| Compound | Symmetry | Theory | Remark | Result | experimental value |
|---|---|---|---|---|---|
| RuPoSe | Pca2<sub>1</sub>, no. 29 | hybrid DFT (HSE06) | - | calculated least direct gap 0.94 eV | - |
| Ga8Te7Se5 | P1 | hybrid DFT (HSE06) | - | calculated least direct gap 2.05 eV | - |
| KLuMg6S8 | R-3m | hybrid DFT (HSE06) | - | calculated least direct gap 3.91 eV; density 2.73 g/cm³; energy above competing phases 26 meV/atom | - |
| GaSiSe<sub>3</sub> | R-3, no. 148 | rev-vdW-DF2 | - | calculated least direct gap 0.92 eV | - |
| Na<sub>3</sub>Cu<sub>3</sub>SeS<sub>2</sub> | Cmcm, no. 63 | hybrid DFT (HSE06) | - | calculated least direct gap 1.48 eV; calculated band gap with spin-orbit coupling 1.47 eV | - |
| AgHgZnInS<sub>4</sub> | I-4, no. 82 | DFT (r2SCAN) | - | calculated least direct gap 0.72 eV | - |
| PdPt3Th2Se8 | P-1 | r2SCAN+rVV10 | - | calculated least direct gap 0.86 eV | - |
| BeB<sub>2</sub>S<sub>4</sub> | P4<sub>2</sub>/m, no. 84 | hybrid DFT (HSE06) | - | calculated least direct gap 3.73 eV | - |
| NF3 | R3m | hybrid DFT (HSE06) | - | calculated least direct gap 8.84 eV | - |
| perovskite lanthanum lutetium oxide | - | hybrid DFT (HSE06) | - | calculated least direct gap 6.36 eV; calculated band gap with spin-orbit coupling 6.33 eV; density 8.19 g/cm³; energy above competing phases 9 meV/atom | optical gap 5.6 eV (perovskite) |
| pyrochlore Y2Ge2O7 | Fd-3m | hybrid DFT (HSE06) | - | calculated least direct gap 5.40 eV; calculated band gap with spin-orbit coupling 5.28 eV; density 5.97 g/cm³; energy above competing phases 11 meV/atom | - |
| Li<sub>4</sub>CaSn<sub>2</sub>Ge<sub>2</sub>Te<sub>7</sub> | C2/m, no. 12 | r2SCANh | - | calculated least direct gap 1.47 eV; calculated band gap with spin-orbit coupling 1.34 eV; density 4.98 g/cm³; energy above competing phases 69 meV/atom | - |
| CuTaVO<sub>6</sub> | P2<sub>1</sub>/c, no. 14 | hybrid DFT (HSE06) | - | calculated least direct gap 3.39 eV | - |
| Li<sub>2</sub>Ti<sub>2</sub>CoIrSi<sub>2</sub> | I-42d, no. 122 | hybrid DFT (HSE06) | - | calculated least direct gap 1.81 eV | - |
| Fe2CoP6 | P-1 | hybrid DFT (HSE06) | - | calculated least direct gap 1.53 eV | - |
| beryllium titanate (BeTiO<sub>3</sub>) | R-3, no. 148 | r2SCANh | - | calculated least direct gap 4.62 eV; density 3.65 g/cm³; energy above competing phases 247 meV/atom | - |
| BeHgSi<sub>2</sub>As<sub>4</sub> | I-4, no. 82 | HSEsol | - | calculated least direct gap 1.81 eV; calculated band gap with spin-orbit coupling 1.48 eV; density 5.64 g/cm³; energy above competing phases 34 meV/atom | - |
| Cu<sub>3</sub>WSbTe<sub>3</sub> | R3m, no. 160 | hybrid DFT (HSE06) | - | calculated least direct gap 1.44 eV | - |
| LiBiS<sub>2</sub> | R-3m, no. 166 | hybrid DFT (HSE06) | - | calculated least direct gap 2.02 eV; calculated band gap with spin-orbit coupling 1.28 eV | - |
| NaInP | C2/m | DFT (r2SCAN) | - | calculated least direct gap 1.04 eV | - |
| BiN | P63mc | hybrid DFT (HSE06) | - | calculated least direct gap 1.02 eV | - |
| bismuth niobate (BiNbO<sub>4</sub>) | C2/c, no. 15 | hybrid DFT (HSE06) | - | calculated least direct gap 3.81 eV | BiNbO4 (P-1): optical gap 3.36 eV (at an unstated temperature, by diffuse reflectance, on a polycrystal) |
| RbGaSi7Te12 | P1 | hybrid DFT (HSE06) | - | calculated least direct gap 2.48 eV; calculated band gap with spin-orbit coupling 2.43 eV; density 3.24 g/cm³; energy above competing phases 28 meV/atom | - |
| half-Heusler LuPtSb | - | hybrid DFT (HSE06) | - | calculated least direct gap 0.34 eV | - |
| Sc<sub>3</sub>AsSe<sub>3</sub> | Pm-3m, no. 221 | hybrid DFT (HSE06) | - | calculated least direct gap 0.24 eV | - |
| CuHg<sub>2</sub>InS<sub>4</sub> | I-42m, no. 121 | hybrid DFT (HSE06) | - | calculated least direct gap 0.76 eV; calculated band gap with spin-orbit coupling 0.74 eV; density 6.21 g/cm³; energy above competing phases 5 meV/atom | - |
| ZrV(BO3)2 | R-3 | hybrid DFT (HSE06) | - | calculated least direct gap 2.56 eV | - |
| CdSbP | P4<sub>1</sub>, no. 76 | hybrid DFT (HSE06) | - | calculated least direct gap 0.79 eV; density 5.01 g/cm³; energy above competing phases 86 meV/atom | - |
| NaSbSe<sub>2</sub> | P3<sub>1</sub>12, no. 151 | r2SCAN+rVV10 | - | calculated least direct gap 1.21 eV | NaSbSe2 (Fm-3m): band gap 1.3 eV (298 K, approximate) |
| neodymium mononitride (NdN) | P6<sub>3</sub>/mmc, no. 194 | DFT (r2SCAN) | 4f levels left out | calculated least direct gap 0.67 eV | - |
| Mg<sub>2</sub>Sn<sub>3</sub>O<sub>8</sub> | P6<sub>3</sub>mc, no. 186 | hybrid DFT (HSE06) | - | calculated least direct gap 4.03 eV; density 5.62 g/cm³; energy above competing phases 64 meV/atom | - |
| monazite neodymium vanadate | - | DFT (r2SCAN) | 4f levels left out | calculated least direct gap 3.93 eV | optical gap 3.26 eV (monazite, 298 K, metastable phase recovered after pressure release, UV-vis absorption) |